Simulation summary

compound & symmetry & system & theory & remark & computed band gap [eV] & experiment \\
\hline
Ca$_2$PoTe & P4/mmm & - & r2SCAN & - & 1.9 & - \\
Se$_6$VZr$_2$ & P$\bar{3}$1m & - & HSE12s & doubtful: the run may have ended in a false, metastable or unconverged electronic or spin state & 0.0 & - \\
CuIr & I4$_1$/amd & using the IrRh cell parameters & rev-vdW-DF2 & - & 0.0 & - \\
AlBa$_3$FO$_4$ & I4/mcm & - & vdW-DF3-opt2 & - & 4.0 & - \\
ordered Cd$_{0.4}$Zn$_{0.6}$S$_{0.4}$Te$_{0.6}$ & R3m & under biaxial strain of +2.4% in the (0001) plane, other dimensions fixed & DD-RSH-CAM & - & 1.3 & - \\
tetragonal lanthanum niobate & - & ε_[001] = -3%, uniaxial & r2SCAN+SOC & - & 4.6 & LaNbO4 (C2/c): optical gap 4.35 eV (from a fit that allows for excitons, at an unstated temperature, by diffuse reflectance, on a powder) \\
HgCdSe2 & R3m & - & AM05 & - & 0.0 & - \\
ordered In$_{0.25}$Al$_{0.75}$As & Amm2 & - & r2SCAN & - & 1.6 & - \\
ordered In$_{0.5}$Al$_{0.5}$P$_{0.75}$As$_{0.25}$ & P3m1 & - & HSE06 & - & 1.8 & - \\
Ga$_3$Ge$_2$Ti$_3$Zn & P$\bar{6}$2m & using the Sc$_3$ZnGa$_3$Ge$_2$ cell parameters & PBEsol+DMFT & - & 0.0 & - \\
ordered Ga$_{0.5}$Al$_{1.5}$NP & Pm & uniaxial ε_[001] = +4.5%, ε$_⊥$ = 0 & revM06 & - & 2.7 & - \\
ordered ZnS$_{0.25}$Se$_{0.5}$Te$_{0.25}$ & Pmm2 & - & HSE06 & - & 1.9 & - \\
AsBi$_3$In$_4$ & P$\bar{4}$3m & - & HISS & - & 0.0 & - \\
Bi2O3 & R-3c & - & LC-ωPBE & - & 8.2 & Bi2O3 (phase not stated): band gap 2.8 eV (n-type) \\
Cu$_4$Sb$_2$Sr & R$\bar{3}$m & using the SrCu$_4$As$_2$ cell parameters & HSE12s & - & 0.0 & - \\
half-Heusler titanium cobalt antimonide & F$\bar{4}$3m & +2.4% equibiaxial strain in (001) & GW (G0W0@PBE) & - & 1.3 & - \\
BaPdSiZn & R3m & - & r2SCAN+SOC & - & 0.0 & - \\
ordered Ga$_{1.5}$Al$_{0.5}$Se$_{0.5}$S$_{2.5}$ & Cm & - & HISS & - & 2.4 & - \\
ordered Sc$_{0.5}$In$_{0.25}$Al$_{0.25}$N & P2/m & - & r2SCAN & - & 1.8 & - \\
CdAs2 & I4122 & -1% biaxial strain in the (001) plane & LDA & doubtful: the gap is so narrow that the bands may be crossed or inverted & 0.1 & unstrained CdAs2 (tetragonal, I4122): band gap 1.0 eV \\
Ca6S5Se & C2/m & - & evGW0@r2SCAN & - & 4.4 & - \\
strontium hexafluorogermanate & Fm$\bar{3}$m & -2.4% equibiaxial strain in (111) & DD-r2SCANH+SOC & - & 13.4 & - \\
ordered PbS$_{0.5}$Se$_{0.5}$ & C2/m & -3% equibiaxial strain in (001) & LDA & doubtful: the result may owe much to the strain of another method's geometry & 0.0 & unstrained PbS0.5Se0.5 (alloy, Fm-3m): band gap 0.33 eV (300 K) \\
AgAl$_3$Ti$_2$ & P3m1 & - & PBEsol & - & 0.0 & - \\
Ge$_3$MgO$_4$ & I4mm & - & LDA (VWN) & - & 1.7 & - \\
Li$_2$MgSnTe$_4$ & I$\bar{4}$ & - & HSE06 & - & 2.0 & - \\
Ag$_2$GaRh & P4/mmm & - & r2SCAN & - & 0.0 & - \\
AsCuNa$_2$Se$_4$ & I$\bar{4}$2m & - & v2-sregTM & - & 0.3 & - \\
Ag$_3$Al$_3$Ti$_2$ & Pm & - & HSE06 & - & 0.0 & - \\
ordered Sc$_{0.75}$Al$_{0.25}$N & Cmmm & -1% equibiaxial strain in (001) & LDA & doubtful: the gap is so narrow that the bands may be crossed or inverted & 0.1 & - \\
ordered Ca$_3$In$_{0.5}$Ga$_{0.5}$O & Fm$\bar{3}$m & under an applied pressure of 4 GPa & HSE06 & - & 0.0 & - \\
Nb$_2$Pd$_3$ & Immm & - & HSEsol & - & 0.0 & - \\